HSE06 gives hexagonal Cs2ThO3 (P63/mcm, #193) a calculated smallest direct band-gap energy E_g,dir of 4.01 eV. r2SCAN+rVV10 gives P8O17 (Pm) a calculated smallest direct band-gap energy E_g,dir of 3.40 eV. HSE06 predicts that rhombohedral CsClF2 (R-3m, #166) has a calculated smallest direct band-gap energy E_g,dir of 5.80 eV and a ρ of 3.69 g cm⁻³. As measured, Ga3SbP2 (alloy, F-43m) has a band gap of 1.7 eV (film, spectroscopic ellipsometry). HSE06 gives Ga3SbP2 (Imm2) a calculated smallest direct band-gap energy E_g,dir of 1.43 eV, a ρ of 4.74 g cm⁻³ and a decomposition energy (negative if stable) of 48 meV/atom. HSE06 gives orthorhombic Pd(NH2)2 (Immm, #71) a calculated smallest direct band-gap energy E_g,dir of 4.22 eV. HSE06 gives BaSn2V2O8 (R-3m) a calculated smallest direct band-gap energy E_g,dir of 3.78 eV. HSE06 gives monoclinic SrCaAs2O7 (C2, #5) a calculated smallest direct band-gap energy E_g,dir of 5.68 eV. HSE06 gives HBO2 (P21) a calculated smallest direct band-gap energy E_g,dir of 9.29 eV.